Computed values

Al2GaP3 (Cm, No. 8), ε_[001] = +3%, uniaxial by PBE -> strain energy 8.878 meV/atom, uniaxial stress (+ tensile, − compressive) 4.560 GPa
MnZrO3 (R3c), -3% biaxial strain in the (0001) plane, other dimensions held by PBE (remark: doubtful) -> hole effective mass mh* harmonically averaged over directions 6.960 m₀
ordered Mg0.25Zn0.75O (P3m1, No. 156), ε_[1-100] = +1.6%, uniaxial by HSE06@PBE -> calculated band gap Eg 3.05 eV [measured: Mg0.25Zn0.75O (alloy, wurtzite, P63mc): band gap 3.8 eV (film, 300 K, optical absorption)]
MgO5Zr2 (Cmcm, No. 63) by PBE (remark: doubtful) -> hole effective mass mh* harmonically averaged over directions 1.368 m₀
Ba2CrNiO6 (P4/mmm, No. 123) by PBEsol -> magnetic moment 0.16 μ_B/atom
Co6Ge6Ti (P6/mmm, No. 191) by PBE -> lattice constant a 5.033 Å, lattice constant c 7.701 Å
Al16Hf3Sr3 (C2/m, No. 12) by AM05 -> calculated band gap Eg 0.00 eV
Pb4Se7Sn3 (R-3m, No. 166), -1% (0001) biaxial strain by MACE-MPA-0 (machine-learned potential) -> volume per atom 28.9 Å³/atom
Al3As3Bi2In3Sb (Cm, No. 8) by PBE -> D_calc 5.369 g cm⁻³, avg. NN distance rNN 2.666 Å, lattice constant a 7.618 Å, unit-cell edge length b 13.20 Å, lattice constant c 7.749 Å, angle β between the conventional lattice vectors a and c 109.1 deg
O6Pb2TiZr (I4mm, No. 107) by PBE -> volume per atom 14.2 Å³/atom
PbSeTeZn (R3m, No. 160) by r²SCAN (remark: doubtful: it includes the strain energy of another functional's geometry) -> ΔEf -0.43 eV/atom
B2F8LiNa (Amm2, No. 38) by PBEsol -> ΔEf -2.95 eV/atom
MgN2Sn (P3m1, No. 156) by PBEsol -> volume per atom 14.0 Å³/atom
WC-type NV by r²SCAN -> lowest zone-centre optic mode frequency (negative when imaginary) 552.7 cm^-1
AlIn4P2Sb3 (Imm2, No. 44), -1% (001) biaxial strain by r²SCAN -> strain energy 1.483 meV/atom, mean biaxial stress (tension positive) -0.801 GPa
In2GaSb2As (Imm2) by r²SCAN -> ΔEf -0.25 eV/atom
R-phase BiFeO3, P = 10 GPa by PBE0 -> calculated band gap Eg 3.92 eV
beta-tridymite O2Si, +0.8% (10-10) biaxial strain by LDA -> calculated band gap Eg 6.44 eV [measured: unstrained O2Si (phase not stated): band gap 9.0 eV (300 K)]
NiPtSi2 (Pmc2_1, No. 26), -3.6% axial strain along [010] at fixed cross-section by PBEsol -> density of states within about 0.2 eV of the Fermi energy 0.209 states/eV per atom, strain energy 16.57 meV/atom, uniaxial stress (+ tensile, − compressive) -11.58 GPa
O6Sn2SrZn (P4/mmm, No. 123) by r²SCAN -> electron band mass 0.32 m₀
ordered GaTe0.25Se0.75 (P3m1, No. 156), ε_[0001] = +0.5%, uniaxial by PBEsol -> electron band mass 0.08 m₀
SrAl2ZrO6 (R32), at 6 GPa by rigid-ion Morse (force field) -> volume per atom 10.1 Å³/atom
β-O2Pb, ε_[110] = -0.8%, uniaxial by PET-OMat-S (machine-learned potential) -> strain energy 0.494 meV/atom, uniaxial stress (+ tensile, − compressive) -1.337 GPa
CuMgSe2 (P3m1, No. 156), strained +3% in shear between [11-20] and [0001] by PET-MAD-S 1.6 (machine-learned potential) -> strain energy 0.933 meV/atom, shear stress component 0.399 GPa